formula & space group & method & atomic volume [A^3/atom] & measured \\
\hline
Ba$_6$Ge$_{25}$ clathrate & - & DFT-r2SCAN & 25.3 & - \\
KSbSe2 & P-1 & DFT-r2SCAN & 31.6 & volume 30.48 Å³/atom (diffraction) \\
OsO2 & P42/mnm & DFT-r2SCAN & 10.6 & volume 10.75 Å³/atom (diffraction) \\
L10 PtHg & - & SCAN & 17.3 & volume 16.88 Å³/atom (diffraction) \\
cerium tetraboride & P4/mbm & vdW-DF-cx & 10.4 & volume 10.62 Å³/atom (diffraction) \\
CeCu2Si2 & I4/mmm & PBE+D3 & 15.7 & volume 16.59 Å³/atom (198 K, diffraction) \\
TiOBr & Pmmn & DFT-r2SCAN & 19.4 & volume 18.77 Å³/atom (diffraction) \\
cesium antimony bromide & P$\bar{3}$m1 & revPBE+D3 & 38.4 & volume 37.80 Å³/atom (diffraction) \\